Simulation summary

In the lab, HMnO2 (P21/c) shows a = 5.3, b = 5.278, c = 5.307 Å (on the paper's own axes) and a density of 4.33 g/cm³ (manganite, from specific gravity).
Task: estimate the r²SCAN result for gamma-HMnO2 (P21/c).
Answer: lattice constant a 5.276 Å, lattice constant b 5.253 Å, lattice constant c 5.317 Å, density 4.347 g/cm³, mean distance to the nearest neighbour 1.372 Å and β of the conventional cell 114.2 °

Q: What does PET-OMat-S (machine-learned potential) give for MgNiFe₄O₈ (R3m) (+1.12% shear strain between [11-20] and [0001])?
A: The energy relative to the unstrained cell is 0.228 meV/atom and the shear stress is 0.591 GPa.

Task: estimate the PBE+D3(BJ) result for rhombohedral BiPSTe$_{2}$ (R3m).
Answer: lowest optical phonon at the zone centre (negative if imaginary) 25.89 cm⁻¹

Q: What does LDA give for trigonal B$_{2}$NP (P3m1) (uniaxially strained by -1% along [1$\bar{1}$00])?
A: The energy relative to the unstrained cell is 1.281 meV/atom and the uniaxial stress, positive in tension is -4.726 GPa.